Computed values

With r²SCAN, we obtain for vanadium aluminum carbide MAX phase (No. 194) a formation energy per atom of -0.59 eV/atom. As measured, it has a formation enthalpy of -0.4879 eV/atom (298 K, from measured equilibrium temperature).

Calculations on Ba4Ca2Sn9O24 (C2/m) with r²SCAN yield a theoretical density of 5.75 g cm⁻³, a ΔE vs. competing phases of 40 meV per atom and a cohesive energy (E_coh) of 5.11 eV/atom.

With G0W0 with the Bethe-Salpeter equation (from r2SCAN), we obtain for CoTa9O24 (P1) a lowest direct exciton energy (G0W0+BSE) of 0.98 eV and a lowest singlet exciton binding energy based on G0W0 quasiparticle energies of 1.82 eV.

With r2SCAN+rVV10, we obtain for ZnIn6SiAs2Se9 (No. 156) a theoretical density of 4.71 g cm⁻³, a ΔE vs. competing phases of 45 meV per atom and a cohesive energy (E_coh) of 3.35 eV/atom.

With r²SCAN, we obtain for Sr3Mg6Sn2Si3 (No. 176) a theoretical density of 3.43 g cm⁻³, a ΔE vs. competing phases of 102 meV per atom and a cohesive energy (E_coh) of 2.95 eV/atom.

Calculations on ordered W0.25Mo0.75S2 (No. 194) with HSE06+D3 yield a calculated E_g^dir of 2.20 eV, a theoretical density of 6.00 g cm⁻³ and a ΔE vs. competing phases of 8 meV per atom.

Calculations on Zr2B3 (No. 63) (spin-orbit: if heavy) with phonons alone in r2SCAN, at 300 K yield an intrinsic (phonon-limited) resistivity ρ at 300 K of 20.30 μΩ-cm and a conduction-electron mean free path at 300 K calculated with r2SCAN plus any correction for spin-orbit interaction of 8.9 nm.

Calculations on NiGe(BO3)2 (No. 148) with the RPA on the rivals' mixture (on r2SCAN's orbitals) yield a RPA energy relative to competing phases of -8 meV per atom.

With Boltzmann equation in r2SCAN, we obtain for Si (silicon) a fractional contribution of intermode tunnelling to κ_ph at T = 300 K from the phonon Boltzmann equation in r2SCAN of 0.52 %, a ratio of κ_L in the most conductive direction to that in the least conductive at 300 K (Boltzmann transport, r²SCAN) of 1.00, a 300 K lattice thermal conductivity (LTC) in the lowest-κ direction from r2SCAN Boltzmann transport calculations of 159.71 W m-1 K-1, a mean phonon Γ/ω at 300 K (r2SCAN BTE) of 0.28 % and an average κ_L (r2SCAN, 300 K) of 159.71 W m-1 K-1. As measured, Si (Fd-3m) has a thermal conductivity of 1.48 W/(cm K) (diamond, 300 K).

With HSE, we obtain for ordered NaIn0.5Ga0.5Sn2 (No. 122) a calculated band gap E_g of 0.81 eV.

Calculations on TlCuHfS3 (No. 62) with r²SCAN yield a theoretical density of 6.98 g cm⁻³, a ΔE vs. competing phases of 37 meV per atom and a cohesive energy (E_coh) of 4.67 eV/atom.

With r²SCAN, we obtain for ZnO (zinc oxide) (temperature: 300) a lattice thermal conductivity along the c axis at 300 K (BTE, r2SCAN) of 53.00 W m-1 K-1 and a κ_lat/α_linear (r2SCAN, 300 K) of 11.61 MW/m. In the lab, it shows a thermal conductivity of 54 W/(m K) (single crystal, along c, 300 K).